DFT results

According to HSEsol, a (001) slab of AgReO4 (silver perrhenate) [I41/a, #88] (8.7 Å thick film) has a computed direct gap E_g,dir of 3.957 eV.
As measured, bulk SiO2 (P42/mnm) has an optical gap of 8.75 eV (single crystal, 290 K, optical absorption threshold). According to hybrid DFT (HSE06), the (0001) α-quartz silica surface [P3221, #154] (5.5 Å thick film) has a computed direct gap E_g,dir of 5.278 eV.
At the PBE+D3(BJ) level, the (11-20) AlGa2NP2 surface [P3m1, #156] (3.6 Å thick film) shows a computed direct gap E_g,dir of 2.350 eV.
According to DFT (r2SCAN), Ruddlesden-Popper barium orthoplumbate has a computed direct gap E_g,dir of 1.831 eV.
Experiment gives CdI2 (P63mc) a smallest direct gap of 3.8 eV (at an unstated temperature, by optical reflectivity, on a single crystal). According to hybrid DFT (HSE06), a sheet of 6H-cadmium iodide [P3m1, #156] (number of layers: 2) has a computed direct gap E_g,dir of 3.507 eV.
In the lab, bulk HfO2 (monoclinic, P21/c) shows a smallest direct gap of 5.61 eV (powder, 300 K, diffuse reflectance). At the HSE03 level, the (010) monoclinic hafnium oxide surface (7.8 Å thick film) shows a computed direct gap E_g,dir of 2.826 eV.
According to HSE06@PBE, a sheet of MoSeTe [R3m, #160] (number of layers: 2) has a computed direct gap E_g,dir of 1.347 eV.
At the optB88-vdW level, Sn2HfS4Se2 [Cm, #8] shows a computed direct gap E_g,dir of 0.927 eV.
At the DFT (LDA) level, the (11-20) AlIn2P2As surface [P3m1, #156] (6.2 Å thick film) shows a computed direct gap E_g,dir of 0.644 eV.
At the HSE06@PBE level, the (11-20) surface of Al2CO [P-6m2] (3.4 Å film) shows a computed direct gap E_g,dir of 3.582 eV.
According to HSE06@PBE, SnSiO4 [I41/amd, #141] has a computed direct gap E_g,dir of 3.721 eV.
At the AM05 level, a (10-10) film of ZnTe (zinc telluride) (thickness of about 7 Å, with substitution of the outermost Te by Se) shows a computed direct gap E_g,dir of 1.881 eV.
At the DFT (r2SCAN) level, the (001) NaKTe surface [Pnma, #62] (4.6 Å thick film) shows a computed direct gap E_g,dir of 2.337 eV.
According to HSE06+D3(BJ), the (010) AlIn4P3Sb2 surface [R3m, #160] (8.6 Å thick film) has a computed direct gap E_g,dir of 1.697 eV.
At the HSE06@PBE level, a sheet of BiSb3Se4Te2 [Pm, #6] (number of layers: 2) shows a computed direct gap E_g,dir of 0.861 eV.
In the lab, AlN (F-43m) shows a smallest direct gap of 5.93 eV (film, spectroscopic ellipsometry). According to DFT (LDA), the (110) zinc-blende aluminum nitride surface (9.3 Å thick film) has a computed direct gap E_g,dir of 2.858 eV.
At the revPBE+D3(BJ) level, the (11-20) AlBAs2 surface [R3m, #160] (9.3 Å thick film) shows a computed direct gap E_g,dir of 0.891 eV.
At the PBE0@PBE level, GaInSe2 [R3m, #160] shows a computed direct gap E_g,dir of 1.559 eV.
At the hybrid DFT (HSE06) level, the (11-20) Cd2SeTe surface [P3m1, #156] (6.8 Å thick film) shows a computed direct gap E_g,dir of 2.432 eV.
At the DFT-PBE level, InGaAlP3 [Cm] shows a computed direct gap E_g,dir of 1.473 eV.
According to HSE06@PBE, the (10-10) Ga5AlN6 surface [P31m, #157] (4.8 Å thick film) has a computed direct gap E_g,dir of 2.490 eV.
When bulk GaAs (F-43m) is measured, the band gap is 1.42 eV (300 K, bulk). According to HSE06@PBE, the (11-20) WZ gallium arsenide surface (12.0 Å thick film) has a computed direct gap E_g,dir of 1.892 eV.
In experiments on bulk TiO2 (rutile, P42/mnm), the smallest direct gap is 3.2 eV. According to r2SCANh, the (110) rutile titanium dioxide surface (13.0 Å thick film) has a computed direct gap E_g,dir of 3.351 eV.
According to HSE06@PBE, the (100) orthorhombic zinc silicon nitride surface [Pna21, #33] (5.2 Å thick film) has a computed direct gap E_g,dir of 3.760 eV.